O₂Si (P4₁2₁2), at a pressure of 6 GPa
functional: BKS (force field)
average volume per atom: 11.4 Å³ per atom
experiment: O2Si (P3221) at ambient pressure: volume 12.56 Å³/atom (298 K, diffraction)